Calculated properties

Ni5Pr (P6/mmm, hexagonal) by r2SCAN => cell volume per atom 14 A^3/atom [experiment: volume = 14.12 Å³/atom (diffraction)]
delafossite CoCuO2 (R-3m, rhombohedral), temperature: 300 by Boltzmann equation in r2SCAN+U => r2SCAN+U direction-averaged lattice thermal conductivity κ_L at room temperature 118.4 W m-1 K-1, κ_lat along the lowest-conductivity axis (T = 300 K, BTE, r²SCAN+U) 117.08 W m-1 K-1, κ_L,max/κ_L,min at room temperature from the r²SCAN+U phonon BTE 1.03, mean relative phonon linewidth at room temperature (BTE, r2SCAN+U) 1.1 %, relative contribution of phonon coherences to the lattice thermal conductivity at room temperature (BTE, r2SCAN+U) 0.0 %
Hg2MoO4 (Pnna, orthorhombic), nonmagnetic calculation by r2SCAN+rVV10 => cell volume per atom 18 A^3/atom
LaLiS2 (P3m1, trigonal) by r2SCAN+rVV10 (remark: without LO-TO splitting) => highest phonon wavenumber at q = 0 (without LO–TO splitting) 402 cm-1
BCsO4Ti (Imm2, orthorhombic) by HSE06 => calculated minimum direct energy gap 5.00 eV
huanzalaite (MgO4W) by r2SCAN+U => mass density 6.89 g/cm3, ΔE vs. competing phases -100 meV per atom [experiment: density = 6.89 g/cm³]
AsNa3S4 (Pmn21, orthorhombic) by r2SCAN => static relative permittivity 6
F2KN3P2 (P321, trigonal), gap: G0W0 by the Bethe-Salpeter equation (on r2SCAN's bands, from G0W0's gap) => calculated E_opt (lowest bright exciton, QP gap from G0W0) 6.70 eV
InGaS2 (Pmn21) by r2SCAN+rVV10 (remark: without LO-TO splitting) => highest phonon wavenumber at q = 0 (without LO–TO splitting) 373 cm-1
HoScO3 (Pnma), (112) surface by r2SCAN (remark: 4f levels left out) => ionization potential (IP) 6.5 eV
Cl3LiPb (Cmcm, orthorhombic) by PBEsol => mass density 4.88 g/cm3
AlF6Na3 (P-31c, trigonal) by PBEsol, Reuss's bound at 300 K => Reuss lower bound on the bulk modulus at room temperature from GGA-PBEsol 36.4 GPa
Y2Zr3O9 (P-1) by r2SCAN => formation energy -3.8 eV atom⁻¹
Ba4Bi3ORb (I4/mcm, tetragonal) by r2SCAN+rVV10 => magnetic moment per atom 0.0 μ_B/atom
CsO8SbV2 (P21/c, monoclinic) by r2SCAN (remark: or more) => electron effective mass in the heaviest direction 50 m_0, m_h* along the heaviest direction 50 m_0
Na2BaO(O2) (P63mc) by r2SCAN => formation energy -1.7 eV atom⁻¹